DFT results

crystal	symmetry	system	theory	B0 [GPa]	experimental value
La3Th3PaO13	R3, #146	-	r2SCAN	164	-
BaCoN	Pnma, #62	-	r2SCAN	54	-
Ti3N	P6222, #180	-	r2SCAN	169	-
Y2SnSe4	C2/m, #12	-	r2SCAN+rVV10	41	-
PrH3 (praseodymium trihydride)	C2/m, #12	-	r2SCAN	80	-
Na5Cd4ReO10	C2/m, #12	-	r2SCAN+rVV10	86	-
MnFeAl4	P4/mmm, #123	non-spin-polarized	r2SCAN	159	-
CuNiO2	I41/amd, #141	-	r2SCAN+U	179	-
Li8Mn3Hf4O15	Cm	-	r2SCAN+U	95	-
columbite-type zinc metavanadate	-	-	r2SCAN+rVV10	170	ZnV2O6 (monoclinic ambient phase, C2/m): bulk modulus = 129 GPa (300 K, high-pressure synchrotron powder XRD)
CdIn2GeAs4	I-42m	-	r2SCAN+rVV10	62	-
NaTi(CN2)2	R-3m, #166	-	r2SCAN	83	-
Be6ZnC2N2	R-3m	-	r2SCAN	207	-
LiBC (lithium borocarbide)	P-6m2, #187	-	r2SCAN	158	-
NiP	Cmc21	-	r2SCAN	173	-
SrY2Te4	Pnma, #62	-	r2SCAN+rVV10	45	-
LaF3 (lanthanum fluoride)	Pmmn, #59	-	r2SCAN	81	LaF3 (tysonite, P-3c1): bulk modulus = 104.9 GPa
Nb2MnB2	P4/mbm, #127	-	PBEsol	279	-
Lu2MoO5	P4/m, #83	-	r2SCAN	171	-
hexagonal BiPO4	P3121	-	r2SCAN	64	BiPO4 (P21/c): bulk modulus = 117 GPa (high-pressure powder X-ray diffraction)
Mn2TiO6	Pc	-	r2SCAN	238	-
SnO (tin monoxide)	Pmn21, #31	-	r2SCAN+rVV10	21	SnO (P4/nmm): bulk modulus = 35 GPa
LiCa6Ni3O12	P1	-	r2SCAN	120	-
VSCl	P21/m, #11	-	r2SCAN+rVV10	35	-